## InVO4 (indium vanadate) (I4_1/a)
PW91 results
V/N: 11.5 Å³/atom
expt.: InVO4 (Cmcm): volume 13.53 Å³/atom (diffraction)

## LuScO2Br2 (P4mm), -2.4% biaxial strain parallel to (001)
PBE+D3(BJ) results
V/N: 18.0 Å³/atom

## W2Mo2S7Se (Cm), -1.2% biaxial strain parallel to (100)
PBE+D3(BJ) results
V/N: 17.3 Å³/atom

## Ir3VO6 (R3)
PBE results
V/N: 11.0 Å³/atom

## Pb2SnTiO6 (P4/mmm)
PBEsol results
V/N: 12.8 Å³/atom

## Tl9Sb2AsS9 (P3m1), +2% biaxial strain parallel to (11-20)
PET-OMAD-S (machine-learned potential) results
V/N: 27.0 Å³/atom

## MgPbAl4O8 (F-43m)
r2SCAN results
V/N: 10.7 Å³/atom

## Co2Pt3Si10 (I4/mmm), -2.4% biaxial strain parallel to (001)
PBEsol results
V/N: 14.2 Å³/atom

## CrFe2 (Fmmm)
MEAM (force field) results
V/N: 11.8 Å³/atom

## SnSi4CGe4 (R3m)
GFN1-xTB (tight binding) results
V/N: 21.1 Å³/atom

## ScGe (scandium monogermanide) (Cmcm), +0.5% biaxial strain parallel to (100)
PBEsol results
V/N: 18.7 Å³/atom

## Si2GeSn (R3m), +0.8% uniaxial strain along [1-100]
PET-MAD-S 1.6 (machine-learned potential) results
V/N: 24.5 Å³/atom

## MgCuSSe (Pmm2)
PET-OMat-S (machine-learned potential) results
V/N: 22.0 Å³/atom

## ordered In0.5Ga0.5S (P-6m2), +3% uniaxial strain parallel to [0001]
SevenNet-l3i5+D3(BJ) (machine-learned potential) results
V/N: 24.6 Å³/atom

## ordered AlTe0.5S0.5 (Fmmm)
PBEsol results
V/N: 23.6 Å³/atom

## ordered Sn0.2Ge0.4Si0.4 (R3m)
GFN1-xTB (tight binding) results
V/N: 24.7 Å³/atom